{"formula": "anatase TiO₂", "sg": "I4₁/amd", "experiment": "smallest direct gap 3.5 eV (anatase)", "xc": "HSEsol", "calculated lowest direct band-gap energy E_dir [eV]": 3.880}
{"formula": "AgBSi", "sg": "P6₃/mmc", "case": "at 5 GPa", "xc": "optB86b-vdW", "calculated bandgap energy [eV]": 0.00}
{"formula": "SrTiO₃", "sg": "P4mm", "experiment": "SrTiO3 (Pm-3m): formation enthalpy -1671 kJ/mol, or -3.463 eV/atom (298 K, Kubaschewski's thermochemical tables)", "xc": "PBE", "remark": "doubtful: it includes the strain energy of another functional's geometry", "formation enthalpy [eV atom⁻¹]": -3.11}
{"formula": "BiInGa₂O₆", "sg": "R3̄", "case": "R-3 order with 0% unlike pairs", "xc": "r2SCAN", "remark": "doubtful: it includes the strain energy of another functional's geometry", "energy difference ΔE with respect to the R3 ordered configuration [meV per atom]": -30.24}
{"formula": "Y2Sc3InN6", "sg": "Cm", "xc": "MACE-MPA-0+D3(BJ) (machine-learned potential)", "volume per atom [Å³/atom]": 12.5}
{"formula": "ordered CoGa₀.₅Al₀.₅", "sg": "P4/mmm", "xc": "PBE", "volume per atom [Å³/atom]": 11.8}
{"formula": "CoFe", "sg": "P2/c", "experiment": "CoFe (Pm-3m): volume 11.66 Å³/atom (diffraction)", "xc": "LDA", "volume per atom [Å³/atom]": 10.4}
{"formula": "ordered Mg₀.₅Cd₀.₂₅Zn₀.₂₅Te", "sg": "P3m1", "xc": "BLYP+D3(BJ)", "average electron effective mass [m₀]": 0.13}
{"formula": "ordered Ga₀.₈Al₀.₂P", "sg": "Cm", "xc": "PBE", "formation enthalpy [eV atom⁻¹]": -0.46}
{"formula": "2H-CuScO2", "sg": "P63/mmc", "experiment": "volume 12.74 Å³/atom (290 K, diffraction)", "xc": "AM05", "volume per atom [Å³/atom]": 12.7}
{"formula": "YScAl₂N₄", "sg": "Pmm2", "case": "-4.5% uniaxial strain along [100]", "xc": "PBEsol", "longest N bond length in the first coordination shell [Å]": 2.311, "average lateral strain [%]": 0.910}
{"formula": "Na₂HOI", "sg": "Pnma", "xc": "PBE+D3(BJ)", "average electron effective mass [m₀]": 0.39}
{"formula": "ordered WGe₀.₅Si₁.₅", "sg": "Amm2", "case": "+2% uniaxial strain along [100]", "xc": "PBEsol", "remark": "doubtful: the k-mesh, or the interpolation on it, may be too coarse", "near-Fermi-level density of states (DOS, window half-width ≈ 0.2 eV) [states/eV per atom]": 0.122}
{"formula": "MgSn₅O₆", "sg": "P4mm", "case": "+1.2% biaxial strain in the (001) plane", "xc": "r²SCAN+D3(BJ)", "calculated bandgap energy [eV]": 0.79}
{"formula": "NbPtSSe3", "sg": "P3m1", "case": "on the lattice of VPtSSe3", "xc": "PBE+D3(BJ)", "near-Fermi-level density of states (DOS, window half-width ≈ 0.2 eV) [states/eV per atom]": 0.523}
{"formula": "NbTa₂CN₂", "sg": "P6̄m2", "case": "on the lattice of NbW2CN2", "xc": "LDA", "calculated bandgap energy [eV]": 0.00}
{"formula": "AgThCuS3", "sg": "Cmcm", "case": "on the lattice of KThCuS3", "xc": "PBEsol", "frequency of the lowest Γ-point optical mode (negative values denote imaginary frequencies) [cm⁻¹]": 30.30}
{"formula": "ordered Hf₀.₅Zr₀.₅Se₂", "case": "freestanding sheet", "xc": "LDA", "calculated bandgap energy [eV]": 0.30}
{"formula": "LaH₃", "sg": "Fm3̄m", "case": "-1% uniaxial strain along [110]", "experiment": "unstrained LaH3 (Fm-3m): density 5.26 g/cm³", "xc": "PBE", "ρ_calc [g cm⁻³]": 5.463, "mean nearest-neighbour distance [Å]": 2.409, "shortest La–X distance (X in the first shell) [Å]": 2.410, "longest La bond length in the first coordination shell [Å]": 2.412, "average lateral strain [%]": 0.427}
{"formula": "Ta₂O₅", "sg": "Pmm2", "experiment": "Ta2O5 (Pmmm): volume 12.73 Å³/atom (diffraction)", "xc": "optB88-vdW", "volume per atom [Å³/atom]": 12.6}
{"formula": "YFe₂B₂", "sg": "I4/mmm", "case": "-4.5% biaxial strain in the (100) plane, other dimensions held", "xc": "PBE", "mean nearest-neighbour distance [Å]": 2.149, "shortest Fe–X distance (X in the first shell) [Å]": 1.984, "longest Fe bond length in the first coordination shell [Å]": 2.036}
{"formula": "Fe₂Co₃Ni₃", "sg": "P4̄m2", "xc": "MEAM (force field)", "remark": "without LO-TO splitting", "highest-frequency Γ mode without LO–TO splitting [cm⁻¹]": 301}
{"formula": "ordered Sn₀.₁₂₅Si₀.₃₇₅Ge₀.₅", "sg": "Cm", "xc": "r2SCAN", "volume per atom [Å³/atom]": 23.1}
{"formula": "ordered Al₀.₅Ga₀.₅As", "sg": "P4̄m2", "case": "on the lattice of AlGaP2", "xc": "LDA", "calculated bandgap energy [eV]": 1.21}
{"formula": "ZrZn3", "sg": "Pm-3m", "xc": "AM05", "remark": "without LO-TO splitting", "highest-frequency Γ mode without LO–TO splitting [cm⁻¹]": 226}
{"formula": "Cu3Au-type VPt₃", "case": "on the lattice of VZn3", "experiment": "unstrained VPt3 (Cu3Au type, Pm-3m): saturation moment per atom 0.0253 μB (atomically ordered)", "xc": "PBEsol", "net magnetic moment μ [μ_B/atom]": 0.32}
{"formula": "ZrSnS₄", "case": "freestanding sheet, +1.6% uniaxial strain in its plane, at right angles to a shortest lattice vector", "xc": "rev-vdW-DF2", "VBM depth below vacuum [eV]": 6.69}
{"formula": "willemite-II Si₃N₄", "case": "-1% biaxial strain in the (111) plane", "xc": "PBE", "mean in-plane stress σ∥ (positive = tensile) [GPa]": -6.135}
{"formula": "Be", "sg": "P6₃/mmc", "case": "+0.8% biaxial strain in the (0001) plane", "xc": "PET-MAD-S 1.6 (machine-learned potential)", "strain-induced change in total energy [meV per atom]": 1.015, "mean in-plane stress σ∥ (positive = tensile) [GPa]": 2.535}
{"formula": "ordered MgS₀.₅Se₀.₅", "sg": "R3̄m", "xc": "WC", "formation enthalpy [eV atom⁻¹]": -1.39}
{"formula": "GeS", "sg": "P63mc", "experiment": "GeS (orthorhombic, Pnma): formation enthalpy -69 kJ/mol", "xc": "revPBE", "remark": "doubtful: it includes the strain energy of another functional's geometry", "formation enthalpy [eV atom⁻¹]": -0.12}
{"formula": "Nb₂Zr₂N₃", "sg": "I4/mmm", "case": "+2.4% uniaxial strain along [110]", "xc": "LDA", "near-Fermi-level density of states (DOS, window half-width ≈ 0.2 eV) [states/eV per atom]": 0.474}